crystal; space group; case; theory; remark; result; measured
Ti2Co; I4/mcm; -; MEAM (force field); doubtful: it relaxed to a cell whose proportions differ from the given one's by over 8%; volume per atom 13.9 A^3/atom; Ti2Co (Fd-3m): volume = 12.70 Å³/atom (diffraction)
CaAlAsO; P63mc; -; MACE-MPA-0+D3(BJ) (machine-learned potential); -; volume per atom 18.1 A^3/atom; -
Mg9In2Sn; P4/mmm; neutral vacancy on the indium sublattice (VIn), 24-atom cell; r2SCAN; -; DOS near EF (about ±0.4 eV) 0.366 states/eV per atom; -
In2Te; C2/m; (110) surface, 12.4 Å film; PBEsol; -; DOS near EF (about ±0.2 eV) 0.361 states/eV per atom; -
YAP (YAlO3); -; selenium at the aluminum position (SeAl), 1 in 8; BEEF-vdW; -; calculated gap between the highest occupied and lowest unoccupied levels 0.750 eV; -
Ni3CuAl4; Pmmm; -; r²SCAN-L; -; DOS near EF (about ±0.4 eV) 0.340 states/eV per atom; -
Sc6PtSe5; C2/m; -; EV93; -; DOS near EF (about ±0.4 eV) 0.466 states/eV per atom; -
SnSi7Ge8; Amm2; neutral vacancy on the silicon sublattice (VSi) (site 4 of 4), 32-atom cell, from the pure elements; PBEsol; -; E_form 2.09 eV; -